First-principles data

Formula  Space group  Method  Remark  Volume [Å^3/atom]  measured
zinc-blende AsGa  -  Tersoff (force field)  -  23  volume = 22.59 Å³/atom (diffraction)
AlGaTi2  Pmmm, no. 47  PET-MAD-S 1.6 (machine-learned potential)  -  16  -
CHfN2Ti2  Imm2, no. 44  PBEsol  -  10  -
InNa3  Fm-3m, no. 225  LDA  -  27  -
C3GeSi3Sn  Pmm2, no. 25  LDA  -  13  -
MoSTe7W3  Pm, no. 6  PBE+D3(BJ)  -  24  -
I2MoP2Re  Pmc21, no. 26  rev-vdW-DF2  -  22  -
Ca2HfO6Zr  Fm-3m, no. 225  optB88-vdW  -  14  -
SSe2  C2, no. 5  LDA  -  22  -
Ga2PSb  P-4m2  PBEsol  -  24  -
Ga4YInAl4N10  Pm  PBEsol  -  10  -
Li3PS2Se2  Fmm2  PET-OMAD-S (machine-learned potential)  -  21  -
S3Sn4Te  Pm-3m, no. 221  PET-OMat-S (machine-learned potential)  -  27  -
AlInTe2  P-6m2, no. 187  r²SCAN+D3(BJ)  -  34  -
Ge2S5Sc2  P-3m1, no. 164  rev-vdW-DF2  -  21  -
MoTe2  P21/m  r²SCAN+rVV10  -  26  MoTe2 (P63/mmc): volume = 24.96 Å³/atom (diffraction)
AlAsInSb  R3m, no. 160  MACE-MPA-0 (machine-learned potential)  -  24  -
As3CdHg3Rb  Pmm2, no. 25  MACE-MPA-0 (machine-learned potential)  doubtful: it relaxed to a cell whose proportions differ from the given one's by over 8%  28  -
Cd2HgSSe3Zn  Pm, no. 6  PBEsol  -  26  -
alpha-NbPd3  -  PBE  -  16  volume = 15.01 Å³/atom (diffraction)
LiNbO3-type ZnGeO3  R3c  MACE-MPA-0+D3(BJ) (machine-learned potential)  -  10  -
Hf2O8TiW  C222, no. 21  MACE-MPA-0 (machine-learned potential)  -  14  -
GaInSeTe  P3m1, no. 156  PET-MAD-S 1.6+D3(BJ) (machine-learned potential)  -  30  -
CdGa2S4  C2, no. 5  r2SCAN  -  23  CdGa2S4 (I-4): volume = 22.37 Å³/atom (diffraction)
cubic CaO3Ti  -  SevenNet-0 (machine-learned potential)  -  12  CaO3Ti (Pnma): volume = 11.17 Å³/atom (diffraction)
NaCl-type SnTe  -  MS2  -  31  volume = 31.55 Å³/atom (diffraction)
CrO4Ta  Cmmm, no. 65  PBEsol  -  11  -
GeSb2SeTe3  R3m, no. 160  LDA  -  29  -
N3Sc2Zr  Immm, no. 71  PET-OMat-S (machine-learned potential)  -  12  -
LaNbO4  P2/c, no. 13  PBEsol  -  13  LaNbO4 (C2/c): volume = 13.95 Å³/atom (diffraction)
TiSi4C5  Cm  MACE-MPA-0+D3(BJ) (machine-learned potential)  -  11  -
MgO5Zn4  C2/m, no. 12  r²SCAN+D4  -  10  -